Crystal & Space group & Functional & Average volume per atom [A^3/atom] & measured \\
\hline
gallium arsenide (GaAs) & P6$_2$22 & r²SCAN+D4 & 20.4 & GaAs (F-43m): volume 22.59 Å³/atom (diffraction) \\
Cu$_2$BrCl & R$\bar{3}$m & r2SCAN & 17.8 & - \\
intermetallic Mg$_2$Ni$_2$In & P4/mbm & r2SCAN & 16.4 & - \\
RbB$_3$O$_5$ & C2/c & r2SCAN & 10.8 & RbB3O5 (P212121): volume 12.39 Å³/atom (diffraction) \\
CdSbSe & R$\bar{3}$m & r²SCAN+rVV10 & 30.1 & - \\
Zr3Cd2 & I4/mmm & PBEsol & 21.0 & - \\
Sr$_7$ClF$_{13}$ & P$\bar{6}$ & r2SCAN & 15.6 & - \\
PtBi$_2$Se$_2$S$_3$ & P$\bar{3}$m1 & r²SCAN+D4 & 24.4 & - \\
CaLaReH6 & F-43m & r²SCANh & 11.3 & - \\
sodium barium phosphide (NaBaP) & P4/nmm & r2SCAN & 28.4 & NaBaP (P-62m): volume 28.37 Å³/atom (diffraction) \\
intermetallic Li$_2$Ag & P6/mmm & r2SCAN & 16.1 & - \\
Th2Ge & I4/mcm & r2SCAN & 28.0 & - \\
intermetallic Li$_3$IrPd$_2$ & P$\bar{6}$m2 & PBEsol & 13.3 & - \\
yttrium silver sulfide (YAgS$_2$) & I4$_1$md & r2SCAN & 22.0 & - \\
LaCuSb2 & P4/nmm & r²SCAN+rVV10 & 24.7 & - \\
Zn$_4$SBr$_6$ & F$\bar{4}$3m & r²SCAN+rVV10 & 29.6 & - \\
Y$_3$ZrC$_2$H$_4$ & P$\bar{3}$m1 & r2SCAN & 12.9 & - \\
Ti2Mo3Si3 & Fmm2 & r²SCAN+rVV10 & 14.4 & - \\
CuAuTe & F-43m & r²SCAN+rVV10 & 20.0 & - \\
intermetallic MgAuGa & P$\bar{6}$2m & r2SCAN & 17.7 & volume 17.62 Å³/atom (296 K, diffraction) \\
mercury tin fluoride (Hg$_2$Sn$_3$F$_{14}$) & I4/m & r2SCAN & 17.6 & - \\
VSbO$_4$ & C2/c & r2SCAN & 13.2 & - \\
GaPN2 & Cc & HSE06 & 13.3 & - \\
lithium zinc aluminum hydride (Li$_5$Zn$_2$Al$_5$H$_4$) & R$\bar{3}$m & r²SCAN+rVV10 & 11.7 & - \\
calcium palladium germanide (CaPdGe) & Pnma & r2SCAN & 19.8 & - \\
potassium copper oxide (KCuO) & Cmcm & HSE06 & 22.0 & KCuO (I-4m2): volume 19.82 Å³/atom (diffraction) \\
LaThN2Cl & P3m1 & r2SCAN & 20.9 & - \\
Nb2NClF6 & Pma2 & r²SCAN+D4 & 17.1 & - \\
Pt$_2$Na$_5$H$_6$Cl & I$\bar{4}$m2 & PBEsol & 13.8 & - \\
potassium copper tantalum sulfide (KCu$_2$TaS$_4$) & P2 & r²SCAN+rVV10 & 24.5 & - \\
YPaPt4 & Amm2 & r2SCAN & 19.4 & - \\
BiCd4O(BO3)3 & Cm & HSE06 & 12.3 & volume 12.21 Å³/atom (293 K, diffraction) \\